Simulation summary

crystal  symmetry  case  method  remark  result  experiment
Ga5N2As3  R3m  on the lattice of Ga5N2P3  r²SCAN  -  mean nearest-neighbour distance 2.126 Å; mean distance between the arsenic site and the 4 closest atoms 2.311 Å  -
Ta4Ir5P5  I-4  -  mBJ  doubtful  effective mass of electrons 0.53 m₀  -
Al4CoFeO8  F-43m  using the CdCoAl4O8 cell parameters  LDA+U  -  highest spin moment of any atom 3.560 μB  -
C7H8N4S  P21  at a pressure of 1 GPa  PET-MAD-S 1.6+D3(BJ) (machine-learned potential)  -  mean atomic volume 9 A^3/atom  C7H8N4S (P21) at ambient pressure: volume 10.49 Å³/atom (296 K, diffraction)
Au5Cr3  Cmmm  -  PET-OMat-S (machine-learned potential)  not the ground state  bulk modulus B 118 GPa  -
AuCuO  P21/m  biaxially strained by -0.5% in the (100) plane  HSE  -  a-axis length 4.607 Å; lattice parameter b 6.384 Å; cell length c 6.270 Å; density 9.970 g cm⁻³; mean nearest-neighbour distance 1.927 Å; minimum distance from O to its nearest neighbors 1.861 Å  -
AgF3K2  P-3m1  -  PET-MAD-S 1.6+D3(BJ) (machine-learned potential)  without LO-TO splitting  maximum zone-center phonon frequency (no LO-TO splitting) 295 cm^-1  -
Co3Mn4Pt  P4/mmm  -  LDA  -  orbital moment m_orb of the most strongly magnetic element 0.022 μB; Poisson's ratio from the Hill-averaged bulk and shear moduli 0.323; longitudinal sound velocity vl (polycrystalline) 5.525 km s⁻¹; aggregate shear-wave velocity VS 2.826 km s⁻¹; ΘD (elastic) 417.5 K  -